First-principles data

[PBEsol] rock-salt YS (space group Fm-3m): shear modulus of a randomly oriented polycrystal = 47.8 GPa, polycrystalline elastic modulus E = 124 GPa, Poisson coefficient ν in the isotropic approximation = 0.301, C11 = 259 GPa, C12 = 27.0 GPa, C13 = 27.0 GPa; vs experiment: shear modulus = 48.88 GPa (single crystal, isotropic average of ultrasonic single-crystal elastic constants), Young's modulus = 125.5 GPa (single crystal, isotropic average of ultrasonic single-crystal elastic constants), Poisson's ratio = 0.284 (NaCl type, polycrystal), C11 = 250 GPa, C12 = 20 GPa
[B3LYP] HoPO4 (space group I41/amd): a-axis lattice constant = 6.925 Å, cell parameter along the c axis = 6.040 Å; vs experiment: a = 6.891, c = 6.031 Å (zircon)
[rVV10] USi3 (space group Pm-3m): U spin magnetic moment ms = 0.00 μB
[BLYP] MnBr2 (space group P-3m1) (remark: it relaxed far from the starting structure): calculated smallest valence-to-conduction band separation at the same k-point = 1.96 eV; vs experiment: MnBr2 (P-3m1): band gap = 4.4 eV (film, 1 layer, 1.7 K, scanning tunnelling spectroscopy)
[vdW-DF3-opt2] Pb2V2O5(SeO3)2 (space group P-1): a-axis lattice constant = 6.832 Å, b-axis lattice constant = 7.175 Å, cell parameter along the c axis = 9.838 Å, lattice angle α = 96.72 degrees, unit-cell angle β = 92.99 degrees, lattice angle γ = 95.44 degrees
[HISS] CdCl2-type CoCl2 (space group R-3m), on the r2SCAN+U+rVV10 structure: calculated Eg = 5.3 eV; vs experiment: optical gap = 3.35 eV (single crystal, charge-transfer absorption edge)
[an optimally tuned hybrid] zinc-blende AlP, on the r2SCAN structure: calculated Eg = 2.6 eV; vs experiment: band gap = 2.45 eV (zincblende, 298 K, indirect)
[PBE] MnNi (space group P4/mmm): a-axis lattice constant = 2.555 Å, cell parameter along the c axis = 3.583 Å; vs experiment: a = 2.6, c = 3.55 Å (L1_0, small primitive tetragonal cell)
[r2SCAN+rVV10] AlOCl (space group Pmmn): cell volume per atom = 15 A^3/atom; vs experiment: volume = 16.71 Å³/atom (diffraction)
[MACE-MPA-0 (a learned potential that was trained on PBE), at its own relaxed structure and not DFT's] Na2Ti3O7 (space group P21/m): cell volume per atom = 12 A^3/atom; vs experiment: volume = 12.16 Å³/atom (diffraction)
[PBE+D3] W5B21 (space group P63/m): incompressibility = 295 GPa
[revTPSS] Ta2AlC MAX phase (remark: without LO-TO splitting): ω_max(Γ) = 685 cm-1